| crystal | symmetry | case | functional | remark | result | expt. |
|---|---|---|---|---|---|---|
| ZrOS | Pnma | - | DFT (PBE) | - | density 5.17 g/cm³; energy above competing phases 128 meV/atom; cohesive energy 6.51 eV/atom | ZrOS (phase not stated): density = 4.87 g/cm³ |
| rhombohedral C2CaO6Zn | R-3, #148 | - | GW (G₀W₀@r2SCAN) | - | computed band gap 7.53 eV | - |
| triclinic F2O8Sr3W2 | P-1, #2 | - | DFT (r2SCAN) | - | volume 15.1 Å³/atom | - |
| YPt2Ga | Cmcm | - | DFT (r2SCAN) | - | computed band gap 0.00 eV | - |
| orthorhombic Ca2CdS4Sn | Pmm2, #25 | - | r2SCAN with spin-orbit coupling | - | spin splitting at the valence edge in r2SCAN 12 meV; spin splitting at the conduction edge in r2SCAN 0.000 meV; Rashba coefficient of the conduction edge in r2SCAN 0.05 eV Å; valley splitting of the valence edge in r2SCAN 12 meV | - |
| triclinic Mg2O12Zr5 | P1, #1 | NM calculation | DFT (PBE) | - | computed band gap 4.10 eV | - |
| hexagonal LuS2Tl | P63/mmc, #194 | - | hybrid DFT (HSE06) | - | computed band gap 1.76 eV | - |
| monoclinic vanadium pentoxide | P21/m, #11 | - | r2SCAN+rVV10 | - | density 3.11 g/cm³; cohesive energy 5.90 eV/atom | V2O5 (Pmmn): density = 3.352 g/cm³ (295.75 K, pyknometry), cohesive energy = 5.6292 eV per atom (0 K) |
| tetragonal F6MgPa | I4/m, #87 | - | DFT (r2SCAN) | the magnetic order is undecided | magnetic moment 0.12 μB/atom | - |
| tetragonal Bi2ClO4Sr | P4/mmm, #123 | - | r2SCAN+rVV10 | - | density 7.12 g/cm³; energy above competing phases 144 meV/atom; cohesive energy 4.21 eV/atom; states at Fermi level 0.57 per eV per atom | - |
| Cs4CrSiP4 | P2/m | - | r2SCAN+rVV10 | - | volume 32.3 Å³/atom | - |
| rhombohedral P4Sc3Zr2 | R-3m, #166 | - | DFT (r2SCAN) | - | formation energy -1.41 eV/atom | - |
| orthorhombic AuBeRbS2 | Fmmm, #69 | - | HSEsol | - | magnetic moment 0.00 μB/atom | - |
| cubic AlReTa2 | Fm-3m, #225 | - | DFT (r2SCAN) | - | volume 16.3 Å³/atom | - |
| tetragonal ordered Cs0.6Na0.4Cl | P-4m2, #115 | - | r2SCAN+rVV10 | - | formation energy -2.21 eV/atom | - |
| orthorhombic Fe4Ga6Mn2Ti | Immm, #71 | - | DFT (r2SCAN) | - | formation energy -0.21 eV/atom | - |
| cubic Cl6Cs2Th | Fm-3m, #225 | - | r2SCAN+rVV10 | - | volume 33.3 Å³/atom | Cl6Cs2Th (P-3m1): volume = 33.68 Å³/atom (diffraction) |
| LiFe6Ge6 | P6/mmm | - | DFT (r2SCAN) | - | largest atomic moment 2.39 μB; magnetisation 0.00 T; size of the spin polarisation at Fermi level 0.0 %; lead of parallel spins over the best other order -36.8 meV per magnetic atom | - |
| tetragonal LiO5V4 | I4/m, #87 | - | r2SCAN+U | - | magnetic moment 0.00 μB/atom | - |
| triclinic Zn(OH)2·3H2O | P1, #1 | - | DFT (r2SCAN) | - | density 2.39 g/cm³; energy above competing phases 31 meV/atom; cohesive energy 3.55 eV/atom | - |
| trigonal copper(I) iodide | P3m1, #156 | - | hybrid DFT (HSE06) | - | computed least direct gap 2.95 eV | CuI (γ, F-43m): band gap = 3.1 eV (direct) |
| tetragonal sodium hexafluorostannate | P42/mnm, #136 | - | DFT (r2SCAN) | - | density 3.61 g/cm³; energy above competing phases -61 meV/atom; cohesive energy 4.13 eV/atom | Na2SnF6 (tetragonal): density = 3.64 g/cm³ |
| LaPaOF5 | Amm2 | - | DFT (r2SCAN) | - | density 7.60 g/cm³; energy above competing phases 50 meV/atom; cohesive energy 6.41 eV/atom | - |
| hexagonal BeSiV | P63/mmc, #194 | - | DFT (r2SCAN) | - | computed band gap 0.00 eV | - |